DFT results

Calculations on Fe3Pd2Pt4Ni3 in P2/m with EV93 yield a net moment of 1.19 μB per atom.

Calculations on As4Sn3 in P-43m, no. 215 (at 2 GPa) with B3PW91 yield a calculated band gap of 1.56 eV.

Calculations on Mo2S4SnTe2 in Cm, no. 8 with DFT-HSE06 (remark: doubtful: it includes the strain energy of another functional's geometry) yield an energy of formation of -0.48 eV per atom.

With BEEF-vdW, we obtain for Mn2Ni3 in I4/mmm, no. 139 (remark: not the ground state) a density of states within about 0.2 eV of the Fermi level of 0.879 states/eV per atom, a spin polarisation near the Fermi level of -48.25 % and a largest spin moment on one atom of 3.472 μB.

With v2-sregTM, we obtain for CdI2-type ferrous bromide in P-3m1, no. 164 (spin-parallel state) a density of states within about 0.4 eV of the Fermi level of 0.778 states/eV per atom, a spin polarisation near the Fermi level of -99.86 % and a largest spin moment on one atom of 3.535 μB. In experiments on FeBr2 (P-3m1), the ordered moment is 3.9 μB (for Fe).

With DFT-PBEsol, we obtain for Sc3CuPd in P2/m a lowest optical phonon at the zone centre (negative if imaginary) of 37.42 cm⁻¹.

With HISS, we obtain for GaRhZr in Pnma, no. 62 a calculated band gap of 0.00 eV.

Calculations on Si6V2W in C222, no. 21 (uniaxially strained by +1% along [001]) with DFT-PBEsol yield a calculated band gap of 0.00 eV.

With DFT-HSE06, we obtain for CdPSSc in R3m, no. 160 (constrained to the CdInPS lattice) a calculated band gap of 2.85 eV.

With PET-OMat-S (machine-learned potential), we obtain for FeNi6Pd2 in C2/m, no. 12 an energy of formation of -0.02 eV per atom.

With DFT (LDA), we obtain for Al2FeIr2MnZr2 in P-4m2, no. 115 a net moment of 0.10 μB per atom.

With DFT-r2SCAN, we obtain for MnNb2Zr in P4/mmm, no. 123 (uniaxially strained by +4.5% along [110]) a volume of 17.4 Å³ per atom.

With SCAN, we obtain for Ag3PO4 in P-43n a calculated smallest direct gap of 0.621 eV.

Calculations on CrO8Rb3 in I-42m, no. 121 (constrained to the K3CrO8 lattice) with DFT-HSE06 yield a net moment of 0.08 μB per atom.

Calculations on Al7Pd2Y3 in R-3m, no. 166 with PET-MAD-S 1.6 (machine-learned potential) yield an energy of formation of -0.76 eV per atom.

Calculations on Ir2Mn in C2/m, no. 12 with DFT-PBEsol (remark: not the ground state; doubtful) yield a lowest optical phonon at the zone centre (negative if imaginary) of 113.1 cm⁻¹.

Calculations on CuPSeTe in R3m, no. 160 with HSEsol yield a calculated band gap of 0.25 eV.

Calculations on Al3Co4Ti in I4/mmm, no. 139 (at 3 GPa) with MGGAC yield a net moment of 0.17 μB per atom.

Calculations on Ni5Pt3 in I-4m2, no. 119 with DFT-PBEsol yield a density of states within about 0.2 eV of the Fermi level of 1.607 states/eV per atom, a spin polarisation near the Fermi level of -52.62 % and a largest spin moment on one atom of 0.729 μB.

Calculations on Al2Ga2N7Sc3 in R3m, no. 160 with vdW-DF2 (remark: doubtful: it includes the strain energy of another functional's geometry) yield an energy of formation of -1.08 eV per atom.

With DFT (LDA), we obtain for Fe3Mn in P4/mmm, no. 123 a net moment of 1.73 μB per atom.

Calculations on Na3TeF in Pm-3m (+1.5% biaxial strain in the (001) plane, other dimensions held) with PBEsol+D3(BJ) yield a hole mass (harmonic mean over directions) of 0.750 m_e, an energy relative to the unstrained cell of 1.831 meV/atom and a mean in-plane stress, positive in tension of 1.304 GPa.

With WC, we obtain for Ag3Rh2 in R-3m, no. 166 (at 4 GPa) a density of states within about 0.2 eV of the Fermi level of 0.928 states/eV per atom.

Calculations on Au2Co2HfTi3 in Cm, no. 8 with DFT-PBEsol yield a density of states within about 0.4 eV of the Fermi level of 0.874 states/eV per atom.